Computed values

With HSE03, we obtain for ZrTi<sub>3</sub>O<sub>8</sub> (C222) ((010)-plane biaxial strain: +1.6%) a calculated minimum vertical band gap of 3.341 eV.
Calculations on a 2D slab of bismuth sulphide (Bi<sub>2</sub>S<sub>3</sub>) (in-plane ε<sub>xx</sub> = ε<sub>yy</sub> = +1%) with WC yield a calculated minimum vertical band gap of 1.430 eV.
Calculations on SrCaBr<sub>4</sub> (P4/nmm) with rev-vdW-DF2 yield a calculated minimum vertical band gap of 3.361 eV.
Calculations on CdZn<sub>3</sub>S<sub>4</sub> (P3m1) ((0001)-plane biaxial strain: -1%) with hybrid DFT (HSE06) yield a calculated minimum vertical band gap of 2.797 eV. In the lab, Cd0.25Zn0.75S (alloy, P63mc) shows a band gap of 3.2 eV (film, optical absorption).